First-principles data

When rhombohedral BaRhAs<sub>2</sub> (R-3m) is calculated with SevenNet-0 (machine-learned potential) (remark: doubtful: it relaxed to a cell whose proportions differ from the given one's by over 8%), the elastic constant C11 is 99.13 GPa, the elastic constant C12 is 93.40 GPa, the elastic constant C13 is 53.94 GPa, the elastic constant C33 is 72.95 GPa and the elastic constant C44 is 13.58 GPa.
When chalcopyrite CuBS<sub>2</sub> (+3% (110) biaxial strain, out-of-plane dimension fixed) is calculated with MS-PBEl, the calculated band gap is 2.1 eV. As measured, unstrained CuBS2 (I-42d) has a band gap of 3.61 eV (powder, UV-Vis diffuse reflectance).
When K3Ca2F7 (I4/mmm) is calculated with PBEsol (remark: without LO-TO splitting), the highest zone-center phonon frequency is 436 cm-1.
When cubic MgS<sub>2</sub> (Pa-3) is calculated with r2SCAN, the Poisson's ratio (Hill average) is 0.239, the longitudinal speed of sound in a polycrystal is 6.929 km/s, the transverse speed of sound in a polycrystal is 4.059 km/s and the elastic Debye temperature is 503.2 K.
When orthorhombic Cs<sub>3</sub>Br<sub>2</sub>Cl (Cmcm) is calculated with mBEEF, the formation energy is -2.1 eV/atom.
We ran r2SCAN on Ca2MgNBi (P4/mmm) and found that its lattice constant a is 4.948 Å, its lattice constant c is 4.349 Å, its density is 5.107 g/cm³ and its mean distance to the nearest neighbour is 2.518 Å.
We ran HSE06 on rhombohedral MgCdO<sub>2</sub> (R-3m) (biaxially strained by -1% in the (0001) plane) and found that its calculated band gap is 3.0 eV.
We ran TASK on NaAuF2 (P63/mmc) (on the lattice of NaAgF2) and found that its median energy of the optical transitions is 7.631 eV.
When TeSO4 (Ima2) is calculated with HSE06+BSE, the binding energy of the lowest direct exciton is 0.671 eV, the energy of the lowest bright exciton is 4.031 eV and the refractive index at 589 nm with excitons is 2.216.
We ran SevenNet-0 (machine-learned potential) on monoclinic RbKI<sub>2</sub>O<sub>6</sub> (Pm) and found that its volume is 19 Å³/atom.
We ran optB86b-vdW on tetragonal IrWO<sub>4</sub> (I4<sub>1</sub>md) (remark: doubtful: a missing or small moment may come from starting with too little spin, or none) and found that its net magnetic moment is 0.0 μB/atom.
We ran MACE-MPA-0+D3(BJ) (machine-learned potential) on triclinic Zn<sub>2</sub>Cd<sub>3</sub>HgO<sub>6</sub> (P1) and found that its bulk modulus is 107 GPa.
When monoclinic AgAuSnO<sub>2</sub> (C2/c) is calculated with BEEF-vdW, the hole mass (harmonic mean over directions) is 0.595 m_e.
We ran LDA+SOC on cubic Mg<sub>2</sub>AuAg (Fm-3m) and found that its volume is 17 Å³/atom.
When monoclinic Zn<sub>2</sub>GaAl (C2/m) (4 GPa) is calculated with HISS, the lowest optical phonon at the zone centre (negative if imaginary) is 81.40 cm⁻¹.
When tetragonal TiAg<sub>2</sub> (I4/mmm) is calculated with AM05 (remark: doubtful: it includes the strain energy of another functional's geometry), the energy relative to the P4/nmm structure is 71.07 meV/atom.
We ran HSE06 on GdSiO (C2/m) (+1% uniaxial strain along [11-20]) and found that its largest spin moment on one atom is 6.934 μB, its energy relative to the unstrained cell is 0.934 meV/atom and its uniaxial stress, positive in tension is 1.680 GPa.
When orthorhombic HfScPdAu<sub>3</sub> (Imm2) is calculated with r2SCAN+SOC, the density of states within about 0.4 eV of the Fermi level is 0.314 states/eV per atom and the energy of mixing from Sc2PdAu3 and Hf2PdAu3 in the P4mm structure is -20.72 meV/atom.
When BTeF (P3m1) is calculated with LDA (remark: doubtful), the hole mass (harmonic mean over directions) is 0.267 m_e.
When tetragonal YCr<sub>2</sub>SiP (I4mm) is calculated with r2SCAN (remark: not the ground state; without LO-TO splitting), the highest zone-center phonon frequency is 388 cm-1.
When orthorhombic NbMoB<sub>2</sub> (Pmc2<sub>1</sub>) is calculated with PET-OMat-S (machine-learned potential), the shear modulus (Hill average) is 171.0 GPa, the Young's modulus (Hill average) is 423.4 GPa, the Poisson's ratio (Hill average) is 0.238, the longitudinal speed of sound in a polycrystal is 7.907 km/s, the transverse speed of sound in a polycrystal is 4.635 km/s and the elastic Debye temperature is 688.3 K.
When BaCd2N2 (P-3m1) is calculated with HSE06, the lattice constant a is 3.871 Å, the lattice constant c is 6.845 Å, the density is 7.294 g/cm³ and the mean distance to the nearest neighbour is 2.447 Å.
We ran HSE06+D3(BJ) on rhombohedral TaS<sub>2</sub> (R-3m) (biaxially strained by -0.8% in the (0001) plane) and found that its density of states within about 0.2 eV of the Fermi level is 0.373 states/eV per atom, its mean Fermi velocity is 6.880 10⁵ m/s, its energy relative to the unstrained cell is 1.814 meV/atom and its mean in-plane stress, positive in tension is -1.977 GPa.
We ran OFR2 on baddeleyite-type NbNO (biaxially strained by +1% in the (010) plane) and found that its energy relative to the unstrained cell is 2.746 meV/atom and its mean in-plane stress, positive in tension is 4.411 GPa.